Calculations on rock-salt SnTe [Fm-3m] (+2.25% biaxial strain in the (0001) plane) with PBEsol yield a length of lattice vector a of 6.337 Å, a density of 6.437 g cm⁻³, a ⟨dNN⟩ of 3.168 Å, a minimum distance from Te to its nearest neighbors of 3.168 Å, a maximum first-shell Te–neighbour separation r_max of 3.169 Å and a strain component in the direction normal to (0001) of -2.283 %. Measurements on unstrained SnTe (Fm-3m) find a density of 6.5 g/cm³. Measurements on unstrained SnTe (cubic, Fm-3m) find a = 6.298 Å.

With revPBE+D3(BJ), we obtain for Cd2HgSeTe2 [I-4m2] a formation enthalpy of -0.35 eV per atom.

Calculations on zinc-blende ZnSe ((111) in-plane biaxial strain of +1%) with Stillinger-Weber (force field) yield an E_strained − E_unstrained of 1.608 meV atom⁻¹ and an average of the two in-plane principal stresses (tension taken as positive) of 1.163 GPa.

With PBE, we obtain for ordered Cs0.5Rb0.5PbBr3 [P4/mmm] (keeping the CsRbPb2Cl6 lattice) a calculated Eg of 1.26 eV.

Calculations on L21-AlNi2Ti with PET-OMat-S (machine-learned potential) yield a formation enthalpy of -0.63 eV per atom.

Calculations on NiPtIr2Si4 [Pm] with SevenNet-0 (machine-learned potential) yield a VRH shear modulus G of 39.22 GPa and a Young's modulus (Voigt–Reuss–Hill average) of 108.4 GPa.

Calculations on ordered In0.5Sc0.5N [P3m1] with MACE-MPA-0 (machine-learned potential) yield an atomic volume of 12.3 Å³/atom.

With r2SCAN, we obtain for a sheet of NbMoSe4 (-0.8% biaxial strain in its plane) a work function φ of 5.61 eV.

With PBE, we obtain for Ga3PAsSb [Cm] a mean bond length between the Ga site and its 4 nearest neighbours of 2.523 Å.

With MACE-MPA-0+D3(BJ) (machine-learned potential), we obtain for ZrAl2BaO6 [P4/mmm] a formation enthalpy of -3.07 eV per atom.

Calculations on ordered GaP0.5Sb0.5 [P3m1] (keeping the Ga2AsSb lattice) with LDA yield a density of states at the Fermi level of 0.081 states/eV per atom.

With r2SCAN, we obtain for a sheet of AuI (remark: doubtful: it relaxed to a cell whose proportions differ from the given one's by over 8%) a VBM depth below vacuum of 5.16 eV.

With PBEsol, we obtain for wurtzite InP [P63mc] a length of lattice vector a of 4.148 Å, a c-axis length of 6.810 Å, a density of 4.771 g cm⁻³ and a ⟨dNN⟩ of 2.543 Å. In the lab, InP (P63mc) shows a = 4.142, c = 6.801 Å (nanostructure, X-ray diffraction). In the lab, InP (zincblende, F-43m) shows a density of 4810 kg/m³ (298 K).

With PBEsol, we obtain for GeSiN2O [P21] ((001) in-plane biaxial strain of -2.4%) a hole effective mass (harmonic mean over directions) of 1.676 mₑ, an E_strained − E_unstrained of 11.45 meV atom⁻¹ and an average of the two in-plane principal stresses (tension taken as positive) of -5.891 GPa.

Calculations on PtHfSe4 [P2/m] ((100) in-plane biaxial strain of +1.5%) with rev-vdW-DF2 yield an atomic volume of 24.0 Å³/atom.

With PET-OMat-S+D3(BJ) (machine-learned potential), we obtain for ordered W0.25Mo0.75S1.25Se0.75 [Pm] a frequency of the lowest Γ-point optical mode (negative values denote imaginary frequencies) of 25.68 cm⁻¹.

Calculations on W3NbS4Te4 [Pm] with PBE+D3(BJ) yield a formation enthalpy of -0.50 eV per atom.

With MACE-MPA-0 (machine-learned potential), we obtain for VNbO4 [I-4m2] (+1% biaxial strain in the (001) plane, other dimensions held) an E_strained − E_unstrained of 3.399 meV atom⁻¹ and an average of the two in-plane principal stresses (tension taken as positive) of 4.087 GPa.

Calculations on TiTaW2 [P-3m1] (-1% uniaxial strain along [11-20]) with PBEsol yield an atomic volume of 16.1 Å³/atom.

Calculations on Ni2Fe [Cmmm] ((100) in-plane biaxial strain of -1.5%) with PBE yield a total magnetic moment per atom of 1.34 Bohr magnetons per atom. Experiment gives unstrained Ni2Fe (alloy, Fm-3m) a saturation moment per atom of 1.444 μB (2 K, SQUID).

With SevenNet-0 (machine-learned potential), we obtain for SnGeSi10 [Cm] a Debye temperature derived from elastic moduli of 423.6 K.

With r2SCAN, we obtain for GaIn5N6 [Pmm2] a Debye temperature derived from elastic moduli of 406.6 K.

With r2SCAN+rVV10, we obtain for an isolated sheet of copper(II) bromide (remark: doubtful: it relaxed to a cell whose proportions differ from the given one's by over 8%) a largest local spin magnetic moment μ_spin of 0.503 μB.

With PBEsol, we obtain for ordered Mg0.6Cd0.2Hg0.2S0.2Se0.8 [Pm] a minimum distance from Cd to its nearest neighbors of 2.574 Å and a maximum first-shell Cd–neighbour separation r_max of 2.640 Å.

With PET-OMAD-S (machine-learned potential), we obtain for CuAl2 [P-3m1] a frequency of the lowest Γ-point optical mode (negative values denote imaginary frequencies) of -49.83 cm⁻¹.

With SevenNet-0 (machine-learned potential), we obtain for K2Li2OI2 [I4/mmm] a formation enthalpy of -1.38 eV per atom.

Calculations on an isolated sheet of SnSSe with PBEsol (remark: doubtful) yield a VBM depth below vacuum of 5.88 eV.

With PBE0, we obtain for In4O4SeS [P-6m2] ((0001) in-plane biaxial strain of -1%) a calculated minimum vertical band gap of 0.630 eV.

With PET-OMAD-S+D3(BJ) (machine-learned potential), we obtain for Cd7S4Se3 [R3m] an elastic constant C44 of 12.20 GPa, a νH of 0.390, a longitudinal wave velocity of the polycrystalline aggregate of 3.863 km/s, a transverse wave speed cT in a polycrystalline solid of 1.643 km/s and a Debye temperature derived from elastic moduli of 188.1 K.

Calculations on AlN [F-43m] (+1% uniaxial strain along [001]) with PBEsol yield an ε∞ (isotropic average) of 4.646, a mean long-wavelength refractive index of 2.155 and a signed birefringence (nε − nω) of -0.002. Measurements on unstrained AlN (P63mc) find a refractive index of 2.15 (infrared). Measurements on unstrained AlN (zinc blende, F-43m) find an electronic permittivity of 4.2.

Calculations on 4H-tin disulfide with PBE+D3(BJ) yield a calculated minimum vertical band gap of 1.429 eV. When SnS2 (CdI2 type, P-3m1) is measured, the smallest direct gap is 2.88 eV (single crystal, forbidden direct transitions, optical absorption).

With PBEsol, we obtain for InAg3 [P-3m1] ((0001) in-plane biaxial strain of +1.2%) an atomic volume of 18.4 Å³/atom. As measured, unstrained InAg3 (Pm-3m) has a volume of 17.79 Å³/atom (diffraction).